Calculated properties

Compound  Symmetry  System  experiment  Theory  Remark  Valence band maximum below the vacuum level [eV]
SbS2  -  sheet  -  r2SCAN  -  5.04
InGaAs2  I-42d  (110) surface, 8.3 Å film  -  HSEsol  -  5.37
InBN2 (110) surface  I-42d  9.5 Å thick layer  -  MGGAC  -  5.21
lanthanum oxybromide (100) surface  P4/nmm  12.3 Å thick layer  -  MS-PBEl  -  5.65
Si2GeN4 (010) surface  P2_1/m  7.4 Å thick layer  -  rev-vdW-DF2  -  6.01
Sb6S4Se2Te3  Cm  sheet, 2 layers  -  HSE06+D3(BJ)  doubtful  4.93
Ge2ZrF8  C2/m  sheet, 1-layer slab  -  rVV10  -  7.31
NaBC (11-20) surface  P6_3/mmc  5.6 Å thick layer  -  HISS  -  3.27
SnCl2  C2/m  sheet, 2 layers  SnCl2 (Pnma): ionisation energy = 6.6 eV (film, UPS)  HSE12  doubtful: the cells may differ in a second way, such as a distortion that only some of them made, so their differences needn't come from the stated change  7.03
ordered Mg0.2Cd0.8Se (010) surface  Cm  6.4 Å thick layer  -  HSE12s  -  6.33
Sb2SeTe2  -  neutral Te_Se center in a sheet, supercell size: 20 atoms  -  LAK  doubtful  5.12
half-Heusler VRuSb (110) surface  -  8.4 Å thick layer  -  r²SCAN+rVV10  -  4.45
ordered Cd0.5Zn0.5Se (100) surface  Pmn2_1  8.2 Å thick layer  -  SCAN  -  6.09
Y6CoBr10 (010) surface  P-1  8.0 Å thick layer  -  r2SCAN  -  4.08
Al2SiSe (110) surface  I-42d  8.0 Å thick layer  -  MS-PBEl  -  5.19
4H-lead iodide  -  sheet, layer count 2  -  LDA  -  6.53